compound  space group  system  functional  volume [Å3/atom]  measured
ordered Sn0.5Si0.5O2  No. 65  -  r²SCAN  10  -
Ag2AuLu4Ru  No. 166  -  GGA-PBEsol  20  -
CrN4Nb2W  No. 42  -  PET-OMat-S (machine-learned potential)  10  -
Cu2GaSr  No. 166  +1% uniaxial deformation along [0001]  r²SCAN  21  unstrained Cu2GaSr (R-3m): volume = 20.96 Å³/atom (diffraction)
B2 RuSc  No. 221  P = 12 GPa  TPSS  15  RuSc (Pm-3m) at ambient pressure: volume = 16.43 Å³/atom (diffraction)
Cu2In3Sn  No. 38  P = 3 GPa  GGA-PBEsol  19  -
AsGaInSb  No. 160  -  DFT-LDA  28  -
Al2SrTe4  No. 97  -  rev-vdW-DF2  33  -